DFT results

Compound	Space group	Case	Theory	Remark	Result	measured
orthorhombic ZrRu	Cmcm	-	r²SCAN	-	formation energy -0.6 eV per atom	ZrRu (Pm-3m): formation enthalpy = -137 kJ/mol (calorimetry)
Hf2TiMoN2	Amm2	B substituting for N (next to 4 Hf, 1 Mo and 1 Ti), 1 in 8	r²SCAN+SOC	doubtful: it includes the strain energy of another functional's geometry	ΔE_sub 2.5 eV	-
trigonal AcScTeO6	P312	-	MACE-MPA-0 (machine-learned potential)	-	bulk modulus B0 117 GPa	-
tetragonal SrMnRhGe2	I-4m2	(100) face, 4.1 Å film	HSE06	-	vacuum work function 3.3 eV	-
tetragonal Fe2IrCo2NiGa2	P-4m2	-	AM05	-	DOS near EF (about ±0.4 eV) 0.744 states/eV per atom; spin polarization around the Fermi energy -47.88 %; max. atomic spin moment ms 2.765 Bohr magnetons	-
tetragonal CsLiCdSe2	I-4m2	-	HSE12s	-	average electron effective mass 0.22 m0	-
cubic Li2O	Fm-3m	tin substituting for lithium, 6.25% Sn	LDA	doubtful: the moment doesn't fit the electron count, so bands are partly filled on this k-mesh	total magnetization of the cell 0.780 Bohr magnetons; max. atomic spin moment ms 0.167 Bohr magnetons	-
cubic La4Sn3	I-43d	neutral interstitial carbon atom, 28-atom cell	HISS	doubtful: the average over energy may be far from the value at the Fermi level itself, and can even change the other way	DOS near EF (about ±0.4 eV) 0.312 states/eV per atom	-
Sr3VSi2O8	P-3m1	neutral Sr vacancy (6-fold site), 42-atom cell	CAM-B3LYP	doubtful	calculated largest gap near EF 5.249 eV	-
tetragonal La2Pd2Sn	P4/mbm	(100) face, 3.9 Å film	HSE06	doubtful	DOS near EF (about ±0.2 eV) 0.713 states/eV per atom	-
tetragonal Fe3Co4Ga	P4/mmm	neutral antisite gallium on the cobalt sublattice, 32-atom cell, from the pure elements	r²SCAN	-	defect formation energy 0.9 eV	-
Sn2Ge3	C2	Sb substituting for Sn (next to 2 Ge and 2 Sn), 1 in 12	LDA	doubtful: it includes the strain energy of another functional's geometry	ΔE_sub 0.6 eV	-
V2MoMn	Fm-3m	(110) surface, 10.4 Å film	r²SCAN	-	surface energy 3.1 J/m²	-
Y3PSb2	I4/mmm	(100) surface, 8.4 Å film	PET-OMAD-S (machine-learned potential)	-	surface energy 1.1 J/m²	-
tetragonal Fe2Co2Ni	I4mm	(110) face, 5.2 Å film	r²SCAN	-	net spin moment 2.1 μ_B/atom	-
hexagonal Sc2Mn3Ge	P63/mmc	(10-10) face, 8.5 Å film	r²SCAN	doubtful: it includes the strain energy of another functional's geometry	surface energy 1.7 J/m²	-